We ran PET-OMat-S (machine-learned potential) on Ti4SiN3 (P63/mmc) (remark: without LO-TO splitting) and found that its highest Γ-point phonon frequency is 575 cm⁻¹.

We ran PBE on rutile hafnium dioxide (P4$_{2}$/mnm, tetragonal) and found that its B$_{0}$ is 207 GPa. In experiments on HfO2 (PbCl2 type, Pnma), the bulk modulus is 340 GPa.

We ran PET-MAD-S 1.6 (machine-learned potential) on SeMoO6 (P4/mmm) (remark: without LO-TO splitting) and found that its highest Γ-point phonon frequency is 802 cm⁻¹.

When trigonal TiZrHfN$_{3}$ (P3m1, trigonal) is calculated with PBEsol, the atomic volume is 10.8 Å³/atom.

When antifluorite disodium sulfide (+1.6% (001) biaxial strain) is calculated with PBE, the theoretical band gap E$_{g}$ is 2.37 eV.

When V3As2Se3 (P-62m) (+3% shear strain between [0001] and [1-100]) is calculated with LDA (remark: not the ground state), the net magnetic moment μ is 0.38 μB per atom.

We ran PBEsol on 14H-silicon carbide (P3m1, trigonal) (+0.8% uniaxial strain parallel to [11-20]) and found that its atomic volume is 10.4 Å³/atom. As measured, unstrained SiC (P3m1) has a volume of 10.35 Å³/atom (diffraction).

We ran PBE on monoclinic RbCsI$_{8}$ (Pc, monoclinic) (+2% equibiaxial strain in (001), other strain components zero) and found that its energy relative to the unstrained structure is 1.051 meV per atom and its avg. in-plane stress (+ = tension) is 0.161 GPa.

When monoclinic zirconium titanate (ZrTiO$_{4}$) (P2$_{1}$/m, monoclinic) is calculated with MACE-MPA-0 (machine-learned potential), the atomic volume is 12.2 Å³/atom.

When orthorhombic zinc indium selenide (ZnIn$_{2}$Se$_{4}$) (Ama2, orthorhombic) is calculated with SevenNet-0+D3(BJ) (machine-learned potential), the atomic volume is 26.8 Å³/atom. In the lab, ZnIn2Se4 (I-4) shows a volume of 26.60 Å³/atom (diffraction).

We ran PBEsol on monoclinic SiGe$_{5}$N$_{8}$ (Pm, monoclinic) and found that its atomic volume is 12.0 Å³/atom.

When hexagonal PbGe$_{3}$ (P-6m2, hexagonal) is calculated with PET-OMat-S (machine-learned potential), the stiffness matrix element C44 is 17.90 GPa, the VRH Poisson's ratio is 0.295, the speed of sound (longitudinal, polycrystalline) is 3.433 km s⁻¹, the transverse wave speed c$_{T}$ in a polycrystalline solid is 1.852 km s⁻¹ and the Debye temperature from elastic constants is 201.5 K.

We ran PBE on orthorhombic Ni$_{5}$Pt (Cmmm, orthorhombic) (-1% uniaxial strain parallel to [001]) and found that its net magnetic moment μ is 0.59 μB per atom.

We ran PBE on Rb3As5O9 (P31m) (on the lattice of Cs3As5O9) (remark: doubtful) and found that its hole effective mass (harmonic mean over directions) is 2.211 m₀.

We ran PBEsol on trigonal AlInN$_{2}$ (P3m1, trigonal) (-1.5% uniaxial strain parallel to [0001]) and found that its theoretical minimum vertical band gap is 1.039 eV. Experiment gives Al0.5In0.5N (alloy, wurtzite, P63mc) an optical gap of 2.56 eV (film, sputtered on sapphire, degenerate n-type 10^20-10^21 cm-3, Burstein-Moss shifted).

When monoclinic Ni$_{2}$Ru$_{2}$SiGe$_{3}$ (Pm, monoclinic) is calculated with PET-OMat-S (machine-learned potential), the B$_{0}$ is 164 GPa.

When rhombohedral Sn$_{2}$V$_{3}$Nb$_{3}$ (R32, rhombohedral) is calculated with WC, the DOS within ~0.2 eV of E$_{F}$ is 1.366 states/eV per atom.

When hexagonal Ni$_{4}$SmNaSi$_{2}$ (P-6m2, hexagonal) is calculated with PET-OMat-S (machine-learned potential), the atomic volume is 16.9 Å³/atom.

When cubic perovskite GeTiO$_{3}$ is calculated with LAK, the m$_{e}$* is 0.31 m₀.

We ran PW91 on an isolated sheet of GST124 (GeSb$_{2}$Te$_{4}$) (remark: doubtful) and found that its conduction band minimum below the vacuum level is 4.33 eV.

When hexagonal barium chloride (-1% uniaxial strain parallel to [0001]) is calculated with PBEsol, the theoretical band gap E$_{g}$ is 4.33 eV.

When cubic K3Sb (Fm-3m) (at 1 GPa) is calculated with PBE, the m$_{e}$* is 0.13 m₀.

We ran PBEsol on CsCl-type RuTi and found that its atomic volume is 14.2 Å³/atom. Measurements on it find a volume of 14.42 Å³/atom (diffraction).

When Fe7Co3Pd3Ni (P4mm) (+3.6% biaxial strain in the (001) plane) is calculated with PBE, the lattice parameter a is 2.826 Å, the c-axis lattice parameter is 22.25 Å, the density ρ is 8.836 g/cm^3, the average nearest-neighbour interatomic distance is 2.535 Å, the distance from palladium to the closest atom in its first coordination shell is 2.673 Å and the longest Pd–neighbour distance in the first coordination sphere is 2.826 Å.